DFT results

Formula, Space group, Theory, V/N [Å³ per atom], measured
Tl₂TeO₆, P321, r²SCAN, 13.4, -
Au₃NbTe₄, P2, r²SCAN+rVV10, 30.7, -
Pd₅Ga₂O₈, C2/m, r²SCAN, 11.7, -
Mg₃Ni₂₀B₆, Fm3̄m, r²SCAN, 9.9, volume = 10.18 Å³/atom (diffraction)